Benchmark for C10H4N4S4 (P21/c)

Band gap. Measurements give 2.61 eV (optical gap, powder, diffuse reflectance). Calculations give 1.57 eV with LDA, 2.05 eV with HSE03, 2.51 eV with HSE06+D3, 1.70 eV with r²SCAN+D3(BJ), 1.67 eV with r²SCAN+rVV10, 1.50 eV with rVV10, 1.87 eV with v2-sregTM, 3.52 eV with DD-RSH-CAM, 1.70 eV with r2SCAN, 1.80 eV with PBEsol+D3(BJ), 2.25 eV with HSE06+D3(BJ), 1.69 eV with SCAN+rVV10 and 2.21 eV with HSE06.

Volume. In the lab it is 13.06 Å³/atom (291 K, diffraction). Calculations give 13.14 Å³/atom with PET-MAD-S 1.6+D3(BJ) (machine-learned potential), 11.41 Å³/atom with LDA, 12.68 Å³/atom with r²SCAN+rVV10, 12.73 Å³/atom with rVV10, 13.45 Å³/atom with HSE06+D3 and 12.83 Å³/atom with r²SCAN+D3(BJ).